Computed values

Formula  Symmetry  Case  Theory  Remark  Highest-frequency Γ mode without LO–TO splitting [cm^-1]  expt.
Mn$_2$C  I4/mcm  keeping the Mn$_2$B lattice  PET-OMat-S (machine-learned potential)  without LO-TO splitting  414  -
Cu$_2$MgSiS$_4$  Pmn2$_1$  -  r2SCAN  without LO-TO splitting  516  -
IrRh$_2$Sb  I4/mmm  -  HISS  doubtful: the k-mesh, or the interpolation on it, may be too coarse; without LO-TO splitting  222  -
InZnSc$_2$  Fm$\bar{3}$m  -  HSE06  without LO-TO splitting  213  -
IrKS$_2$  R3m  -  PBEsol  without LO-TO splitting  345  -
MoYRa$_2$O$_6$  Fm$\bar{3}$m  under biaxial strain of +0.75% in the (001) plane  r2SCAN  without LO-TO splitting  740  -
ordered AlTe0.25Se0.25S0.5  R3m  2 GPa  rVV10  without LO-TO splitting  460  -
ZrHf$_2$N  Cmmm  -  PBEsol  without LO-TO splitting  633  -
cubic BN  -  ε_[111] = -0.5%, uniaxial  PBEsol  without LO-TO splitting  1063  unstrained BN (zinc blende (cubic), F-43m): highest zone-centre phonon = 1056 cm⁻¹ (Raman scattering)
Mo$_4$W$_3$Nb$_2$  P$\bar{3}$m1  under biaxial strain of -1% in the (0001) plane  r2SCAN  without LO-TO splitting  261  -
CN  Pnnm  under biaxial strain of -1.5% in the (010) plane  PBEsol  without LO-TO splitting  1378  unstrained CN (Pbca): highest zone-centre phonon = 2340 cm⁻¹ (20 K, Raman spectroscopy)
In2BNP2  Cm  -  HSE06  without LO-TO splitting  943  -
Ir$_2$CoScB$_2$  Cccm  biaxially strained by +2% in the (010) plane, cell otherwise fixed  PET-OMat-S (machine-learned potential)  without LO-TO splitting  753  -
Zn$_2$Mg$_2$SSe$_3$  P3m1  -  HSE06  without LO-TO splitting  370  -
Al$_2$Sr$_3$As$_3$P  C2  -  PET-OMat-S (machine-learned potential)  without LO-TO splitting  376  -
Ga$_2$InP$_3$  P6$_3$mc  -  PBEsol  without LO-TO splitting  380  -